First-principles data

| Compound | measured | Method | Volume [Å³ per atom] |
|---|---|---|---|
| rutile TiO2 | volume 10.39 Å³/atom (300 K, diffraction) | DFT (PBEsol) | 10 |